compound	space group	system	experiment	theory	remark	average volume per atom [Å3/atom]
tetragonal Ga₄NP₃	P4̄m2, #115	-	-	GGA-PBE	-	18.3
orthorhombic MnO₄Ti	Cmmm, #65	+0.8% biaxial strain in the (100) plane	-	CHGNet 0.3.0 (machine-learned potential)	-	10.4
MgScAlO4	R3m	-	-	PET-OMAD-S (machine-learned potential)	-	10.8
Se	C2/m	-	Se (P21/c): volume = 28.47 Å³/atom (173 K, diffraction)	revPBE	-	23.8
rhombohedral InNi₂O₆Sb	R3, #146	-	-	GGA-PBEsol	not the ground state	11.0
trigonal Cd₃S₂Se₂Zn	P3m1, #156	-	-	GGA-PBEsol	-	25.0
rhombohedral Fe₃Li₄NiO₈	R3̄m, #166	-1.2% biaxial strain in the (0001) plane	-	PET-OMat-S (machine-learned potential)	-	9.1
fluorite-type O₂Si	-	-	O2Si (P3221): volume = 12.54 Å³/atom (diffraction)	DFT-LDA	-	7.8